Computed values

HSE06 gives SiO2 [P3121] a theoretical least direct gap of 8.15 eV. In the lab, SiO2 (P42/mnm) shows an optical gap of 8.75 eV (single crystal, 290 K, optical absorption threshold).

HSE06 predicts that FeVS2 [C2/c] has a theoretical least direct gap of 1.90 eV.

HSE06 gives AlPO4 [I-4] a theoretical least direct gap of 7.49 eV.

r²SCAN+rVV10 gives SnF2 [Pbcn] (spin polarization neglected) a theoretical least direct gap of 3.21 eV.

HSE06 predicts that CaIrO4 [P2/c] has a theoretical least direct gap of 2.10 eV.

r²SCAN+rVV10 predicts that Ni2SeS [Pmmn] has a theoretical least direct gap of 0.63 eV.

HSE06 predicts that Rb2KNaTc2O3(PO4)2 [R3] has a theoretical least direct gap of 3.06 eV, a density of 3.71 g/cm³ and an energy above competing phases of 61 meV/atom.

HSE06 gives Ba2Zn2Be2Mn2As2Te5 [I-4m2] a theoretical least direct gap of 1.29 eV and a theoretical band gap with spin-orbit coupling of 1.16 eV.

r2SCAN predicts that BaSr5As3 [P1] has a theoretical least direct gap of 0.24 eV.

r²SCAN+U gives BaFe2TiO6 [R-3m] a theoretical least direct gap of 2.76 eV.

r²SCANh gives Cs2Au2Bi [P-3m1] a theoretical least direct gap of 1.99 eV, a theoretical band gap with spin-orbit coupling of 1.49 eV, a density of 7.10 g/cm³ and an energy above competing phases of 34 meV/atom.

HSE06 gives Na4WO5 [P-1] a theoretical least direct gap of 5.03 eV and a theoretical band gap with spin-orbit coupling of 4.91 eV.

HSE06 gives Mn3Te2Cl4 [P21/c] a theoretical least direct gap of 1.36 eV.

HSE06 predicts that K12Ga5Ge7H41 [Pm] has a theoretical least direct gap of 3.65 eV.

HSE06 gives BaFe2S4 [Fddd] a theoretical least direct gap of 2.37 eV.

r²SCAN+U gives Li2VO2 [P-3m1] a theoretical least direct gap of 3.14 eV.